First-principles data

Formula, Space group, Case, Functional, Remark, Result, measured
Ga4Ir2Sc, #166, -, DFT (r2SCAN), -, electron-phonon resistivity at 300 K 21.7 μΩ-cm, -
CuAuRb2S2, #12, -, DFT (PBEsol), -, mean atomic volume 31.2 Å³ per atom, -
Mg2Cd3S5, R3m, at 0.5 GPa, PET-OMat-S (machine-learned potential), -, mean atomic volume 24.7 Å³ per atom, -
AlNi4Lu, #216, -, HSE12s, -, mean atomic volume 13.1 Å³ per atom, -
Mg3BN3, P63/mmc, +1.5% biaxial strain in the (0001) plane, r2SCAN+rVV10, -, mean atomic volume 12.5 Å³ per atom, unstrained Mg3BN3 (P63/mmc): volume 12.46 Å³/atom (diffraction)
SnPt2Ti2Si, #115, on the lattice of Ti2Pt2GeSi, hybrid DFT (HSE06), -, computed E_g^dir 1.619 eV, -
B-tantala, -, at 9 GPa, DFT (PBEsol), without LO-TO splitting, highest-frequency Γ mode without LO–TO splitting 963 cm⁻¹, -
SrCaO4, P2/c, -, DFT (PBEsol), -, mean atomic volume 13.6 Å³ per atom, -
Cs4Sr4AsPBi2, #107, -, DFT (PBEsol), -, E_form -0.75 eV/atom, -
In2LiKSe4, #82, -, hybrid DFT (HSE06), -, computed E_g^dir 2.341 eV, -
RuCoW, #44, -, DFT (PBEsol), -, Poisson's ratio ν_H in the Hill approximation 0.325; longitudinal wave velocity of the polycrystalline aggregate 5.486 km s⁻¹; aggregate shear-wave velocity V_S 2.795 km s⁻¹; Debye temperature derived from elastic moduli 395.1 K, -
FeIr3, P4/mmm, "+3.6% biaxial strain in the (110) plane, other dimensions held", AM05, -, net spin moment 0.00 μ_B/atom, -
HfSSe, #156, -, PBE0-1/3, -, computed E_g^dir 3.030 eV, -
vanadium disulfide, #166, on the lattice of TaS2, hybrid DFT (HSE06), -, net spin moment 0.33 μ_B/atom, -
Si2GeSn, #160, +0.8% biaxial strain in the (0001) plane, DFT (r2SCAN), -, unit cell dimension a 4.106 Å; c lattice constant 20.07 Å; mass per unit volume 4.206 g/cm^3; mean distance to the closest neighbouring atom 2.457 Å; shortest bond length from Sn to its first coordination sphere 2.572 Å; maximum first-shell bond length around tin 2.604 Å, -
YPdAuAg, I-4m2, -, DFT (PBEsol), -, ρ_0λ averaged over transport directions 16.05 10⁻¹⁶ Ω m²; ab-plane ρ × λ 14.67 10⁻¹⁶ Ω m²; ρ × λ parallel to the c axis 19.78 10⁻¹⁶ Ω m²; Poisson's ratio ν_H in the Hill approximation 0.352; longitudinal wave velocity of the polycrystalline aggregate 3.935 km s⁻¹; aggregate shear-wave velocity V_S 1.880 km s⁻¹, -
cobalt distannide, #140, -1.5% uniaxial strain along [110], DFT (PBEsol), -, mean atomic volume 17.6 Å³ per atom, unstrained CoSn2 (I4/mcm): volume 18.42 Å³/atom (diffraction)
NiV, #11, -, MEAM (force field), -, min. optical phonon freq. at Γ (imag. as negative) 160.1 cm⁻¹, -
GaAl3La2Ca2Si4, #8, -, PET-OMAD-S (machine-learned potential), -, aggregate shear-wave velocity V_S 3.056 km s⁻¹; Debye temperature derived from elastic moduli 361.1 K, -
InPd, #221, -, M06-SX, -, mean atomic volume 17.7 Å³ per atom, -
beta-TaNO, -, +2% biaxial strain in the (001) plane, DFT (r2SCAN), -, mean atomic volume 10.9 Å³ per atom, unstrained TaNO (P21/c): volume 10.76 Å³/atom (diffraction)
PdV, #129, -, DFT (LDA), -, mean atomic volume 13.5 Å³ per atom, -
V4Mo3, R-3m, -, AM05, -, average DOS within approximately ±0.2 eV of the Fermi level 0.888 states/eV per atom, -
Sc3RbK2Se6, #8, -, DFT (r2SCAN), -, computed electronic band gap 1.83 eV, -
Bi4Te4SeS, #10, -, rVV10, -, E_form -0.31 eV/atom, -
PtTiGe, #187, -, DFT (PBEsol), without LO-TO splitting, highest-frequency Γ mode without LO–TO splitting 249 cm⁻¹, -
Zn2CdSe3, #156, -, EV93, -, computed electronic band gap 1.47 eV, -
HfTiLi, P4/nmm, -, optB88-vdW, -, mean atomic volume 19.1 Å³ per atom, -
MgZn2SeTe2, P3m1, -, TASK, -, CBM effective mass 0.21 m_0, -
Mg2SrBaSi2, #99, -, DFT (r2SCAN), -, unit cell dimension a 4.596 Å; c lattice constant 7.723 Å; mass per unit volume 3.356 g/cm^3; mean distance to the closest neighbouring atom 3.002 Å; avg. distance from Si to its 4 NNs 2.807 Å, -
La2S2BrI, Pmm2, -, rVV10, doubtful: it relaxed to a cell whose proportions differ from the given one's by over 8%, CBM effective mass 2.68 m_0, -
MgCaSrSe3, #15, -, EV93, -, ⟨ε_∞⟩ 5.475; long-wavelength index of refraction (isotropic average) 2.340, -